Calculated properties

Within DFT-PBEsol, Zr2Ag (I4/mmm, no. 139) (external pressure of 3 GPa) is found to have a lattice constant a of 3.166 Å, a lattice constant c of 11.99 Å, a density of 8.022 g/cm³, a mean distance to the nearest neighbour of 2.966 Å, a shortest distance from Zr to its first shell of neighbours of 2.966 Å and a longest distance from Zr to its first shell of neighbours of 3.166 Å. As measured, Zr2Ag (I4/mmm) at ambient pressure has a = 3.246, c = 12.004 Å (diffraction). Within DFT-PBE, CaHoCo2Si4 (Immm) is found to have a lattice constant a of 4.067 Å, a lattice constant b of 8.424 Å and a lattice constant c of 15.10 Å. Within DFT-PBE, LaAlO3 (I4/mcm, no. 140) (+2% equibiaxial strain in (001)) is found to have a lattice constant a of 5.495 Å, a lattice constant c of 7.560 Å, a density of 6.223 g/cm³, a mean distance to the nearest neighbour of 2.046 Å, a shortest distance from Al to its first shell of neighbours of 1.890 Å and a longest distance from Al to its first shell of neighbours of 1.960 Å. Experimentally, unstrained LaAlO3 (rhombohedral perovskite, R-3c) has a density of 6.51 g/cm³. 27R-SiC (uniaxial [1-100] strain of +3.6%) was studied in DFT-PBEsol, where its lattice constant a equals 3.156 Å, its lattice constant c equals 67.77 Å, its density equals 3.142 g/cm³, its mean distance to the nearest neighbour equals 1.893 Å, its shortest distance from Si to its first shell of neighbours equals 1.891 Å and its longest distance from Si to its first shell of neighbours equals 1.926 Å. Measurements on unstrained SiC (27R, R3m) find a = 3.073, c = 67.86 Å and a density of 3.21 g/cm³. Within DFT (r2SCAN), KIn2CSb (P4mm, no. 99) (+1.5% equibiaxial strain in (001)) is found to have a lattice constant a of 4.673 Å, a lattice constant c of 6.534 Å, a density of 4.685 g/cm³, a mean distance to the nearest neighbour of 2.607 Å, a shortest distance from In to its first shell of neighbours of 2.364 Å and a longest distance from In to its first shell of neighbours of 2.364 Å. Within DFT-PBEsol, infinite-layer CaCuO2 is found to have a lattice constant a of 3.825 Å, a lattice constant c of 3.152 Å, a density of 4.885 g/cm³ and a mean distance to the nearest neighbour of 2.054 Å. Experimentally, CaCuO2 (P4/mmm) has a = 3.85, c = 3.16 Å (tetragonal). V3TaNb2C6 (P-6, no. 174) was studied in DFT-PBEsol, where its lattice constant a equals 5.143 Å, its lattice constant c equals 5.793 Å, its density equals 7.403 g/cm³ and its mean distance to the nearest neighbour equals 2.039 Å. Co2NiCu2 (Imm2, no. 44) was studied in DFT-PBEsol, where its lattice constant a equals 2.450 Å, its lattice constant b equals 3.589 Å, its lattice constant c equals 12.24 Å, its density equals 9.371 g/cm³, its mean distance to the nearest neighbour equals 2.429 Å and its shortest distance from Cu to its first shell of neighbours equals 2.430 Å. Within DFT-PBEsol, a sheet of HfZr2Se6 is found to have a lattice constant a of 6.458 Å, a mean distance to the nearest neighbour of 2.659 Å and a height between the outermost atoms of 3.155 Å. Within DFT-PBEsol, CoNi3Ge2Si2 (Pm, no. 6) (uniaxial [010] strain of -3%) is found to have a lattice constant a of 5.335 Å, a lattice constant b of 3.180 Å, a lattice constant c of 5.806 Å, a density of 7.359 g/cm³, a mean distance to the nearest neighbour of 2.286 Å and a shortest distance from Co to its first shell of neighbours of 2.272 Å. Within DFT-PBE, GaAlO3 (R3c, no. 161) (uniaxial [0001] strain of -2%) is found to have a lattice constant a of 4.960 Å, a lattice constant c of 13.08 Å, a density of 5.174 g/cm³, a mean distance to the nearest neighbour of 1.898 Å, a shortest distance from O to its first shell of neighbours of 1.889 Å and a longest distance from O to its first shell of neighbours of 2.114 Å. Within DFT-PBEsol, ordered Ga0.625Al0.375N (Cm, no. 8) (Cm site ordering, fraction of unlike pairs = 50%) is found to have a lattice constant a of 10.24 Å, a lattice constant b of 6.309 Å, a lattice constant c of 7.487 Å, a density of 5.097 g/cm³, a mean distance to the nearest neighbour of 1.913 Å and a β of the conventional cell of 133.1 °.